1. K3H2F (Immm, #71): SG4 (remark: without LO-TO splitting) top zone-centre optical mode 677 cm⁻¹
2. Na2CdCl2Br2 (I4/mmm, #139): WC theoretical lowest direct band-gap energy E_dir 2.670 eV
3. intermetallic FeZn2Cu (P4/mmm, #123): PET-OMat-S (machine-learned potential) arithmetic mean of the Voigt and Reuss shear moduli 41.87 GPa, Hill Young's modulus E_H 111.9 GPa, single-crystal elastic constant C11 211.5 GPa, single-crystal elastic constant C12 32.47 GPa, single-crystal elastic constant C13 101.3 GPa, single-crystal elastic constant C33 135.8 GPa
4. Li3Au3H4F2 (Cm, #8): r²SCAN low-frequency dielectric constant 12
5. NiAg5 (Cmmm), +1.5% biaxial strain in the (001) plane, other dimensions held: EAM (force field) softest optical mode frequency at q = 0 (negative if unstable) 84.09 cm⁻¹
6. Na3LiO2 (P-4m2): BLYP theoretical lowest direct band-gap energy E_dir 2.480 eV
7. SrScCuTe3 (strontium scandium copper telluride) (P2_1/m, #11): r²SCAN (remark: without LO-TO splitting) top zone-centre optical mode 233 cm⁻¹
8. MgCdS2 (magnesium cadmium sulfide) (P4/mmm, #123): HSE06 cell volume per atom 19 Å³ per atom
9. As2O2Se (I4/mmm): HSE06 (remark: doubtful) theoretical lowest direct band-gap energy E_dir 1.273 eV
10. intermetallic MnCo (Pm-3m, #221), +2.4% biaxial strain in the (110) plane: r²SCAN softest optical mode frequency at q = 0 (negative if unstable) 246.8 cm⁻¹
11. LiIrS2 (lithium iridium sulfide) (P-3m1, #164): PBEsol (remark: doubtful) mean high-frequency relative permittivity 12.20, mean long-wavelength refractive index 3.492
12. AgBiO3 (silver bismuth oxide) (C2/m, #12): r²SCAN (remark: without LO-TO splitting) top zone-centre optical mode 535 cm⁻¹
13. zinc-blende CdS, +2% uniaxial strain along [110]: PET-OMAD-S (machine-learned potential) cell volume per atom 25 Å³ per atom [experiment: unstrained CdS (F-43m): volume = 24.81 Å³/atom (diffraction)]
14. Zn4S3Se (P-4m2, #115), at 16 GPa: LDA cell volume per atom 17 Å³ per atom
15. BaSr5Si2O10 (Fmm2), -3.6% biaxial strain in the (001) plane: rigid-ion Morse (force field) E(ε) − E(0) 16.88 meV atom⁻¹, mean in-plane stress σ_∥ (positive = tensile) -4.779 GPa
16. BaFeSeO6 (P312, #149), on the lattice of BaFeTeO6: PBE0 (remark: doubtful) magnetic moment per atom 0.2 μB/atom